Simulation summary

Formula, Symmetry, System, Method, Result, measured
palmierite-type Ba₃Nb₂O₈, -, uniaxial strain ε = +4.5% along [11̄00], DFT (r2SCAN), cell length a 6.246 Å; c 21.14 Å; calculated density 5.214 g cm⁻³; mean NN distance 2.029 Å; maximum first-shell Ba–neighbour separation r_max 2.808 Å; mean lateral strain ε_lat -1.134 %, "unstrained Ba3Nb2O8 (R-3m): a = 6.048, c = 21.289 Å (diffraction)"
trigonal WMoSe₄, "P3̄m1, no. 164", "biaxially strained by +1.5% in the (0001) plane, cell otherwise fixed", PBE+D3(BJ), total energy per atom referenced to zero strain 5.827 meV/atom; average in-plane stress (tensile positive) 3.285 GPa, -
rhombohedral ScBiMn₂O₆, "R3, no. 146", -, DFT-LDA, net spin moment 0.80 μB per atom, -
rhombohedral Li₂TaNbO₆, "R3̄, no. 148", uniaxial strain ε = +1.5% along [0001], DFT (PBE), electron effective mass 0.62 m_e, -